r2SCAN gives trigonal Au₂Pt₇ [P3̄1m, no. 162] (in the Ru₂Pt₇ lattice) an elastic constant C33 of 458.2 GPa, an elastic constant C44 of 57.39 GPa, a Poisson's ratio (Hill average) of 0.401, a longitudinal speed of sound in a polycrystal of 4.377 km/s, a transverse speed of sound in a polycrystal of 1.781 km/s and an elastic Debye temperature of 244.1 K.

PBEsol predicts that RhAuCu4 [Pmmm] has a volume of 12.9 Å³ per atom.

HSE06+BSE predicts that C4H12F4O2Se2Sn2 [P-1] (+1.2% uniaxial strain along [100]) has a binding energy of the lowest direct exciton of 1.673 eV, an energy of the lowest bright exciton of 3.384 eV and a refractive index at 589 nm with excitons of 1.922.

PBEsol predicts that TiSnPt10P2 [I4/mmm] has a volume of 15.3 Å³ per atom.

WC gives hexagonal FeCoAl [P6₃/mmc, no. 194] a magnetic moment of 0.96 μB per atom.

r2SCANh predicts that CdHg3Zn4Te8 [P3m1] has a calculated band gap of 0.87 eV.

r2SCAN predicts that rhombohedral TaNb₃Mo₃Al [R3, no. 146] (+1.5% (112̄0) biaxial strain) has a volume of 17.1 Å³ per atom.

MACE-MPA-0 (machine-learned potential) gives orthorhombic Ca₃Mn₂CoRu₃Sb₆ [F222, no. 22] a bulk modulus of 77 GPa.

PET-OMat-S (machine-learned potential) predicts that cubic TbNi₄Au [F4̄3m, no. 216] has a formation energy of -0.38 eV per atom.

HSE06 predicts that MgAgAs-type ErNiSb has a volume of 20.6 Å³ per atom. In experiments on it, the volume is 20.55 Å³/atom (diffraction).

HSE06 gives NbAu2 [P6/mmm] (-3% biaxial strain in the (11-20) plane) a density of states within about 0.2 eV of the Fermi level of 0.196 states/eV per atom.

SCAN gives monoclinic Ag₂AlGaO₄ [P2/m, no. 10] an electron effective mass of 0.42 electron masses.